Ti$_{3}$V$_{3}$Ge$_{5}$ in C2/m, (001) surface
functional: r²SCAN
surface energy: 1.77 J/m²

Nb$_{3}$V in Cmcm, (221) surface
functional: r²SCAN
surface energy: 2.24 J/m²

MoN in P6$_{3}$/mmc
functional: GGA-PBEsol
volume: 9.8 Å³ per atom
measured: MoN (P63mc): volume = 10.01 Å³/atom (diffraction)

TiPd$_{3}$In in C2/c, (100) surface
functional: r²SCAN
remark: on (100), with the saddle 0.70 eV below the gas
barrier to splitting gaseous H2O in r2SCAN: 0.00 eV

Rb2BaOsO6 in C2/m
functional: r²SCAN
density: 5.60 g/cm³
energy above competing phases: 4 meV/atom
cohesive energy: 4.66 eV/atom

Sr$_{16}$LuRh$_{7}$Ta$_{8}$O$_{48}$ in I4/m
functional: r2SCANh
computed band gap: 2.63 eV

GaGe$_{2}$Sb in I$\bar{4}$2d
functional: HSE
computed band gap: 0.41 eV

orthorhombic MoGe$_{2}$
functional: r2SCAN, Reuss's bound at 300 K
Reuss bulk modulus at 300 K by r2SCAN: 165.5 GPa

A15 V$_{3}$Ir in Pm$\bar{3}$n, (210) surface
functional: r2SCAN+rVV10
surface energy: 3.54 J/m²

CaIn$_{2}$O$_{4}$ in Pnma
functional: r²SCAN
elongation of the equilibrium shape: 1.03
flatness of the equilibrium shape: 1.01
share of the equilibrium shape on its main form of face: 40 %
mean surface energy of the equilibrium shape: 1.32 J/m²
formation energy of a 5 nm particle: -2.132 eV per atom
sphericity of the equilibrium shape: 0.941

YZrF$_{7}$ in P2$_{1}$
functional: r²SCAN
bulk modulus: 52 GPa

Ti$_{3}$Rh$_{5}$ in Pbam
functional: r2SCAN, from the Fermi surface
mean plasma frequency: 3.06 eV

ScWN$_{3}$ in R3c, interstitial Cd (Cd$_\text{i}$)
functional: r²SCAN
change of the cell's net moment with one Cd atom added: 0.00 μB

Cd$_{3}$TeS$_{2}$ in Fdd2, neutral Cd vacancy defect (Vac$_\text{Cd}$)
functional: r2SCAN+rVV10
change of the net moment by a vacancy: 0.00 μB

kotoite-type Mg$_{3}$(BO$_{3}$)$_{2}$
functional: r²SCAN
density: 3.10 g/cm³
energy above competing phases: -11 meV/atom
cohesive energy: 6.03 eV/atom
measured: density = 3.1 g/cm³ (kotoite)

Hf$_{4}$AlC$_{3}$ in P6$_{3}$/mmc
functional: r²SCAN
elongation of the equilibrium shape: 1.08
flatness of the equilibrium shape: 1
share of the equilibrium shape on its main form of face: 56 %
mean surface energy of the equilibrium shape: 2.231 J/m²
formation energy of a 5 nm particle: -0.676 eV per atom
sphericity of the equilibrium shape: 0.90

Nb$_{2}$Se$_{9}$ in P$\bar{1}$, (10$\bar{1}$) surface
functional: the study of adsorption in HSE06 (starting from r2SCAN+rVV10's structures)
adsorption energy of CO by HSE06: -0.09 eV

C14 Mo$_{2}$Co$_{3}$Si, (11$\bar{2}$0) surface, no spin
functional: GGA-PBEsol
surface energy: 3.05 J/m²

NaTbSi$_{2}$O$_{6}$ in P$\bar{1}$
functional: r²SCAN
bulk modulus: 77 GPa

HgS$_{2}$ in Pa$\bar{3}$
functional: HSE
computed least direct gap: 0.81 eV
computed band gap with spin-orbit coupling: 0.64 eV
density: 6.61 g/cm³
energy above competing phases: 162 meV/atom

Mg$_{2}$HfIn$_{3}$ in P4/mmm
functional: r²SCAN
shear modulus: 22 GPa
Young's modulus: 60 GPa

Y$_{3}$InN in Pm$\bar{3}$m, (210) surface
functional: r²SCAN
surface energy: 1.49 J/m²

Cs$_{4}$CaI$_{6}$ in R$\bar{3}$c
functional: HSE
computed least direct gap: 4.90 eV

Tl$_{2}$Mn$_{3}$F$_{8}$ in C2/m
functional: r2SCAN+U
energy of formation: -2.61 eV per atom

TiNiIr$_{2}$ in P4/mmm, (212) surface, no spin
functional: r²SCAN
surface energy: 2.86 J/m²

Pt$_{2}$BiSb in P$\bar{6}$m2
functional: r2SCAN+rVV10
shear modulus: 32 GPa
Young's modulus: 88 GPa

pyrochlore In$_{2}$Ge$_{2}$O$_{7}$
functional: r2SCANh
volume: 10.4 Å³ per atom
measured: In2Ge2O7 (C2/m): volume = 12.73 Å³/atom (300 K, diffraction)

RbCeTe$_{2}$ in R$\bar{3}$m
functional: r2SCAN+rVV10
density: 5.02 g/cm³
energy above competing phases: -128 meV/atom
cohesive energy: 4.21 eV/atom

Mo$_{3}$Zn$_{3}$N in Fd$\bar{3}$m, interstitial F (F$_\text{i}$)
functional: r²SCAN
binding energy of one added F atom: -0.48 eV
volume that one added F atom takes up: 14.3 Å³
change of the cell's net moment with one F atom added: 0.00 μB

NbWS$_{4}$ in Pm
functional: r2SCAN+rVV10
volume: 18.7 Å³ per atom

shandite-type Ni$_{3}$Sn$_{2}$S$_{2}$
functional: HSE06 with spin-orbit coupling
computed band gap: 0.00 eV
measured: band gap = 0 eV (metallic, no gap)

La$_{2}$Zn$_{7}$Al in P$\bar{4}$m2, (112) surface
functional: r²SCAN
remark: on (112), N next to La and Zn, H to Al, La and Zn
energy of NH3's fragments side by side in r2SCAN: -1.19 eV